First-principles data

Crystal; Symmetry; Case; Functional; Remark; Result; observed
MgInSnSb; P4mm; +1.5% uniaxial strain along [001], other dimensions held; PET-MAD-S 1.6 (machine-learned potential); -; "strain energy 0.686 meV/atom; uniaxial tensile stress (negative in compression) 0.604 GPa"; -
tetragonal ordered Ge0.6Sn0.4Se; I4/mmm; -; PBEsol; -; calculated bandgap 0.00 eV; Ge0.6Sn0.4Se (Pnma): band gap 1.05 eV (nanostructure, diffuse reflectance)
orthorhombic PbHgTe2; Amm2; -; SCAN; doubtful; avg. Fermi velocity v_F 4.889 10⁵ m/s; -
Ge3PbC4; Pm; -; r²SCAN; -; ΔE_f 0.91 eV atom⁻¹; -
orthorhombic La2Ni2Au; Cmmm; -1.6% biaxial strain in the (001) plane; PBEsol; -; calculated bandgap 0.00 eV; -
Ag4Cd2SnGeS8; Pm; -; BEEF-vdW; -; electron effective mass 0.13 m_e; -
monoclinic C3H5AuFN; P21/m; -; rVV10; -; volume 10.6 Å³ per atom; -
InTe; -; sheet, on the lattice of InSe; r²SCAN; without LO-TO splitting; highest optical phonon frequency at Γ 224 cm-1; -
monoclinic K2TeBr4I2; C2/m; -2% biaxial strain in the (010) plane; HSE06; -; volume 38.5 Å³ per atom; -
rhombohedral Cd4SSe2Te; R3m; -; PBEsol; -; ΔE_f -0.43 eV atom⁻¹; -
tetragonal TiRhCu2; I4/mmm; +3% uniaxial strain along [100], other dimensions held; MACE-MPA-0 (machine-learned potential); -; "strain energy 8.973 meV/atom; uniaxial tensile stress (negative in compression) 6.989 GPa"; -
tetragonal CdNbPt2; P4/mmm; on the lattice of MgNbPt2; TPSS; doubtful; avg. Fermi velocity v_F 5.958 10⁵ m/s; -
hexagonal Mg2AgAl; P63/mmc; -; EAM (force field); -; wavenumber of the lowest-lying optical phonon at the Brillouin zone centre (negative if imaginary) -70.79 cm-1; -
monoclinic In5P2As2Sb; C2; -; PBEsol; -; volume 28.2 Å³ per atom; -
monoclinic C16H24I4CuN2; C2; -; TPSSh; -; calculated bandgap 1.16 eV; -
ScIn3AlN5; R3m; -; PBEsol; -; "C13 92.29 GPa; C33 277.4 GPa; C44 43.14 GPa; Poisson's ratio (Voigt–Reuss–Hill average) 0.337; v_L (polycrystal) 6.213 km s⁻¹; polycrystalline transverse sound velocity 3.083 km s⁻¹"; -
trigonal CuScSe2; P3m1; -; HSEsol; -; electron effective mass 0.68 m_e; -
hexagonal Ti3GeN2; P63/mmc; -; PBEsol; -; density of states N(E) averaged over approximately E_F ± 0.4 eV 0.450 states/eV per atom; -
rhombohedral Mg2CoCuO6; R3; -; LDA; -; magnetization M 0.10 μB/atom; -
orthorhombic cesium cyanide; Pmmn; -; LDA; -; harmonic average of the effective mass of holes over crystal directions 1.715 m_e; -
orthorhombic CClN; Pmmn; at 4.5 GPa; HSE06+D3; -; "lattice constant a 3.445 Å; b lattice parameter 5.105 Å; lattice parameter c 5.454 Å; theoretical density 2.129 g/cc; average nearest-neighbor distance 1.302 Å; d_min(N–first shell) 1.155 Å"; CClN (Pmmn): a = 3.977, b = 5.684, c = 5.74 Å (diffraction, on the paper's own axes)
tetragonal Fe9Co2Pt; P4/mmm; -; HSEsol; -; magnetization M 2.50 μB/atom; -
tetragonal MoCo3; I4/mmm; on the lattice of CrCo3; r²SCAN; -; "density of states N(E) averaged over approximately E_F ± 0.2 eV 0.577 states/eV per atom; avg. Fermi velocity v_F 3.758 10⁵ m/s; electron spin polarization in an energy window around E_F -3.42 %; maximum local spin moment 1.248 μ_B"; -
hexagonal NbRu3; P63/mmc; -; PET-OMAD-S (machine-learned potential); -; volume 14.3 Å³ per atom; -